According to PBE+D3, cubic LiI (remark: of the electrons alone, at long wavelengths) has an index of refraction of 2.09 and an optical birefringence of 0.000. As measured, it has a refractive index of 1.955 (at 589.3 nm).